At the DD-RSH-CAM level, lucabindiite (KAs$_{4}$O$_{6}$Cl) shows a calculated E$_{gap}$ of 6.0 eV.
According to MACE-MPA-0+D3(BJ) (machine-learned potential), Al2Ga2GeAs2Se (space group C2) has an aggregate shear-wave velocity V$_{S}$ of 2.543 km s⁻¹ and a θ$_{D}$^el of 297.5 K.
According to PBEsol, ZrTiPd (space group P4/nmm) has a volume of 17 Å3/atom.
At the r2SCAN level, AlBN$_{2}$ (space group P$\bar{4}$m2) (uniaxially strained by -3% along [100]) shows a calculated minimum vertical band gap of 3.572 eV.
According to r²SCAN+D3(BJ), BaSrTe$_{2}$O$_{8}$ (space group R$\bar{3}$) has a lowest optical phonon frequency at Γ (imaginary shown as negative) of 19.52 cm-1, a mean clamped-ion dielectric constant of 3.139, a directionally averaged long-wavelength refractive index of 1.772 and a linear birefringence (e-ray index minus o-ray index) of -0.051.
At the HSE03 level, SrPbZn2O2S2 (space group P3m1) shows a calculated minimum vertical band gap of 3.211 eV.
According to r²SCAN0, CdZnSe2 (space group P-4m2) (+1% biaxial strain in the (001) plane) has a calculated E$_{gap}$ of 2.8 eV. Measurements on unstrained CdZnSe2 (alloy, F-43m) find a band gap of 2.1 eV (experimental value quoted from Adachi's 2009 compilation).
At the r2SCAN level, TaTiSi2C4 (space group P3m1) shows an E$_{f}$ of -0.2 eV/atom.
According to BEEF-vdW, Zn$_{4}$SSe$_{2}$Te (space group I$\bar{4}$2m) has a c$_{13}$ of 42.37 GPa, a c$_{33}$ of 74.78 GPa, a c$_{44}$ of 36.39 GPa, a Poisson's ratio from the Hill-averaged bulk and shear moduli of 0.287, a speed of sound (longitudinal, polycrystalline) of 4.251 km s⁻¹ and an aggregate shear-wave velocity V$_{S}$ of 2.323 km s⁻¹.
At the HSE06 level, BaScGa (space group P4/nmm) shows a volume of 31 Å3/atom.
According to r2SCAN, Pd$_{5}$Ag (space group P4/mmm) (remark: without LO-TO splitting) has a maximum zone-center phonon frequency (no LO-TO splitting) of 211 cm-1.
According to r2SCAN, InTl2 (space group I4/mmm) has a volume of 29 Å3/atom.
According to HSE06, CsCo2P2 (space group I4/mmm) (-0.8% uniaxial strain along [001]) has a volume of 19 Å3/atom.
At the HSE06 level, CaMgZnAl (space group F-43m) (at 6 GPa) shows a lowest optical phonon frequency at Γ (imaginary shown as negative) of 138.8 cm-1.
At the rigid-ion Morse (force field) level, Ca$_{2}$ZrTiO$_{6}$ (space group C2/m) (remark: without LO-TO splitting) shows a maximum zone-center phonon frequency (no LO-TO splitting) of 904 cm-1.
At the MACE-MPA-0 (machine-learned potential) level, SnGeSi (space group P$\bar{1}$) shows a volume of 26 Å3/atom.
According to PBEsol, FePtSi$_{2}$ (space group P4/mmm) has an E$_{f}$ of -0.3 eV/atom.
At the HSE06+D3(BJ) level, AgAuBr2Cl2 (space group P-1) (-4.5% biaxial strain in the (001) plane, other dimensions held) shows a calculated E$_{gap}$ of 1.2 eV.
According to MACE-MPA-0 (machine-learned potential), AuCuIn$_{4}$ (space group P4/mmm) has a volume of 23 Å3/atom.
At the HSE06 level, VIr3 (space group Pm-3m) (+3% uniaxial strain along [001], other dimensions held) (remark: without LO-TO splitting) shows a maximum zone-center phonon frequency (no LO-TO splitting) of 188 cm-1.
At the LDA level, V$_{2}$GeO (space group R3m) shows an E$_{f}$ of -1.1 eV/atom.
According to PBEsol, Ru$_{2}$AlSi (space group Fm$\bar{3}$m) (remark: without LO-TO splitting) has a maximum zone-center phonon frequency (no LO-TO splitting) of 356 cm-1.
At the PBEsol level, Zn$_{2}$Pb$_{2}$Bi$_{3}$As (space group C2) shows a lowest optical phonon frequency at Γ (imaginary shown as negative) of 22.76 cm-1.
At the PBEsol level, ZnIr$_{2}$Se$_{4}$ (space group Fd$\bar{3}$m) shows a m$_{e}$* of 0.24 m_0.